First-principles data

LDA run on MoAu₃ (Fm3̄m) (remark: not the ground state) finished: maximum local spin moment = 0.285 Bohr magnetons
GGA-PBEsol run on HfTi₂N₃ (I4/mmm) finished: lowest zone-center optical phonon frequency (negative if imaginary) = 162.2 cm^-1, phonon-limited basal-plane resistivity at 300 K = 19.60 μΩ cm, phonon-induced electrical resistivity in the c direction at 300 K = 44.55 μΩ cm, λe-ph = 0.760, electron mean free path at 300 K = 3.625 nm
SevenNet-l3i5 (machine-learned potential) run on HfZrCO (P3m1) finished: B0 = 208 GPa
GGA-PBEsol run on CsCl-type CoAl, ε_[001] = +1%, uniaxial finished: density ρ = 6.319 g/cm^3, avg. NN distance rNN = 2.448 Å, minimum first-shell distance around Co = 2.448 Å, distance from cobalt to the furthest atom in its first coordination sphere = 2.448 Å, average lateral strain = -0.295 % [expt.: unstrained CoAl (B2, Pm-3m): density 6.14 g/cm³ (from lattice parameters)]
GGA-PBEsol run on LiH (Fm3̄m) finished: νH = 0.069, vL (polycrystal) = 10.75 km s⁻¹, transverse sound velocity vt of the polycrystalline aggregate = 7.314 km s⁻¹, θD from the mean sound velocity = 1193 K [expt.: Poisson's ratio 0.086 (polycrystal, 298 K, 6Li isotope, ultrasound), longitudinal speed of sound 10.67 km/s (polycrystal, 298 K, 6Li isotope, ultrasound), transverse speed of sound 6.7 km/s (polycrystal, 298 K, 7Li isotope, shock waves), Debye temperature 1135 K (from elastic constants, from ultrasonic elastic constants)]
GGA-PBEsol run on wurtzite CdS, (0001) plane strained biaxially by +1% finished: cell parameter a = 4.171 Å, cell length c = 6.657 Å, density ρ = 4.784 g/cm^3, avg. NN distance rNN = 2.535 Å, minimum first-shell distance around Cd = 2.535 Å, distance from cadmium to the furthest atom in its first coordination sphere = 2.536 Å [expt.: unstrained CdS (P63mc): a = 4.136, c = 6.714 Å; unstrained CdS (wurtzite, P63mc): density 4.84 g/cm³]
WC run on Pt (Fm-3m), at 20 GPa finished: cell volume per atom = 14 Å3/atom [expt.: Pt (Fm-3m) at ambient pressure: volume 15.08 Å³/atom (diffraction)]
GGA-PBEsol run on β-BaCu₂S₂ finished: calculated lowest direct band-gap energy E_dir = 0.377 eV [expt.: BaCu2S2 (α, Pnma): band gap 2.3 eV]
PET-OMat-S (machine-learned potential) run on rock salt SrSe, (001) plane strained biaxially by -1.2% finished: ΔE vs. the undeformed cell = 2.866 meV/atom, mean in-plane stress σ∥ (positive = tensile) = -1.275 GPa
GGA-PBEsol run on ScYN₂ (R3m), in the ScInN₂ lattice finished: calculated lowest direct band-gap energy E_dir = 2.173 eV
GGA-PBEsol run on ordered Sc₀.₂₅Ga₀.₂₅Al₀.₅N (P4mm) (remark: doubtful) finished: average electron effective mass = 0.22 mₑ
LDA run on CaF₂ (Fm3̄m) finished: hole effective mass mh* harmonically averaged over directions = 1.886 mₑ
GGA-PBE run on antifluorite K₂Se (Fm3̄m), under 1 GPa pressure finished: cell volume per atom = 37 Å3/atom [expt.: K2Se (Fm-3m) at ambient pressure: volume 37.69 Å³/atom (diffraction)]
r²SCAN run on WMoIrCu (Pmm2) finished: lowest zone-center optical phonon frequency (negative if imaginary) = 97.86 cm^-1
optB88-vdW run on Ba₂SrAl₃Si₃H₃ (R3) (remark: doubtful: it includes the strain energy of another functional's geometry) finished: mixing enthalpy with respect to P3m1 SrAlSiH and P3m1 BaAlSiH = 3.858 meV/atom
GGA-PBE run on ordered Hf₀.₅Ti₀.₂₅Zr₀.₂₅N (I4̄m2) finished: formation energy per atom = -1.8 eV atom⁻¹